DFT results

## SrAg₂SnS₄ (I222), -2.4% axial strain in the [010] direction
DFT (PBEsol) results
strain energy: 1.303 meV per atom
applied uniaxial stress (σ > 0 for tension): -0.725 GPa

## C₂As₂F₁₂N₂Te₄ (P2₁/c)
r²SCAN+D3(BJ) results
shortest C–neighbor distance in the first coordination shell: 1.155 Å
distance from carbon to the furthest atom in its first coordination sphere: 1.155 Å

## WMo₄Si₃ (I4/mcm)
r2SCAN meta-GGA results
V/N: 14.3 Å^3/atom

## ullmannite-type IrBiSe, +1.6% axial strain in the [111] direction
DFT (PBEsol) results
direction-averaged hole mass mh (harmonic mean): 0.335 m0
strain energy: 2.675 meV per atom
applied uniaxial stress (σ > 0 for tension): 2.615 GPa

## K₂PdHg₂Cl₈ (C2/m), biaxially strained by +1.5% in the (100) plane
CHGNet 0.3.0+D3(BJ) (machine-learned potential) results
remark: doubtful: it relaxed to a cell whose proportions differ from the given one's by over 8%
V/N: 26.6 Å^3/atom

## Cs4Cu2PSb (Amm2)
PET-OMat-S (machine-learned potential) results
bulk modulus B0: 15 GPa

## La₅Ag₄Al (P4/mmm)
HSE06 hybrid DFT results
DOS within ~0.2 eV of EF: 0.562 states/eV per atom

## Lu2ZnNi2 (Immm), -1.5% uniaxial strain along [100]
r2SCAN meta-GGA results
V/N: 17.1 Å^3/atom

## GdGaO₃ (Pm3̄m)
r2SCAN meta-GGA results
bulk modulus B0: 210 GPa

## Cr3Ni (Pm-3n), -0.5% biaxial strain in the (001) plane
r2SCAN meta-GGA results
V/N: 10.9 Å^3/atom

## CdZnS2 (P3m1)
DFT (PBEsol) results
direction-averaged hole mass mh (harmonic mean): 0.418 m0

## Rh₃ReAs₄ (Pm), biaxially strained by -2% in the (001) plane
MS-B86bl results
DOS within ~0.2 eV of EF: 0.470 states/eV per atom

## PbHfO₃ (Ima2), shear strain of +1.5% between the [001] and [010] directions
r2SCAN meta-GGA results
CBM effective mass: 0.42 m0

## ScGaBr₆ (Fm3̄m)
mTASK results
CBM effective mass: 0.43 m0

## ZnAl₄As₄Se (R3m)
DFT (PBEsol) results
softest optical mode frequency at q = 0 (negative if unstable): 44.86 cm⁻¹
average high-frequency dielectric constant: 9.143
n_avg (long-wavelength limit, mean over directions): 3.024

## CrPt2In (P4/mmm)
MS2 results
maximum local spin moment: 3.581 μ_B

## Li₁₄MnCuO₉ (P3), biaxially strained by +3% in the (0001) plane
DFT (PBEsol) results
V/N: 9.4 Å^3/atom

## Sc2CoAl (P4/mmm)
MACE-MPA-0 (machine-learned potential) results
softest optical mode frequency at q = 0 (negative if unstable): 142.5 cm⁻¹

## Ag₃PSe₄ (Pmn2₁)
HSE06 hybrid DFT results
computed band gap: 1.39 eV

## SrCrF₆ (Fm3̄m)
MACE-MPA-0 (machine-learned potential) results
V/N: 20.3 Å^3/atom
experiment: SrCrF6 (R-3m): volume 12.52 Å³/atom (diffraction)

## HfGa₂F₈ (C2/m)
GW (G₀W₀@r²SCAN) results
computed band gap: 7.40 eV

## RuFeIr₆ (P4/mmm)
DFT (PBEsol) results
DOS within ~0.4 eV of EF: 1.022 states/eV per atom
maximum local spin moment: 2.159 μ_B

## SmSF (P4/nmm), at 16 GPa
r2SCAN meta-GGA results
DOS within ~0.2 eV of EF: 0.763 states/eV per atom
spin polarization near the Fermi level: 99.85 %
maximum local spin moment: 4.935 μ_B

## Cd₄HgZnSe₆ (P3m1)
r2SCAN meta-GGA results
computed smallest direct gap: 0.625 eV